Simulation summary

crystal	symmetry	observed	theory	remark	result
PtSe$_{2}$	P-3m1	-	PET-MAD, harmonic, on a structure that the potential relaxed and DFT didn't	without LO-TO splitting	top zone-centre optical mode 222 cm-1
tetragonal TiRh	-	a = 2.988, c = 3.35 Å (diffraction)	AM05	-	a 2.921 Å; unit cell dimension c 3.373 Å
orthorhombic YFeO3	Pnma	-	DFT-PBE	-	site-resolved spin magnetic moment of Fe 3.54 μB
MnP-type PdGe	-	volume = 15.75 Å³/atom (diffraction)	vdW-DF-cx	-	atomic volume 15.9 Å³/atom
orthorhombic K$_{3}$SbS$_{4}$	-	a = 10.712, b = 11.289, c = 7.705 Å (diffraction, on the paper's own axes)	revPBE	-	a 11.243 Å; b-axis length 11.817 Å; unit cell dimension c 7.998 Å
spinel CdIn$_{2}$O$_{4}$	Fd-3m	-	revTPSS	-	ΔH$_{f}$ -1.48 eV atom⁻¹
palladosilicide (Pd$_{2}$Si)	-	-	revTPSS	-	magnetic moment per atom 0.00 μ_B/atom
FeOCl	Pmmn	formation enthalpy = -407.1 kJ/mol, or -1.406 eV/atom (298 K)	PBE0	-	ΔH$_{f}$ -1.49 eV atom⁻¹